Calculated properties

B2 TiRu (No. 221) (+3.6% (111) biaxial strain) was studied in PBEsol, where its volume equals 15 Å³ per atom. In experiments on unstrained TiRu (Pm-3m), the volume is 14.42 Å³/atom (diffraction). Ti4Se3Te5 (Pm) was studied in rev-vdW-DF2, where its volume equals 26 Å³ per atom.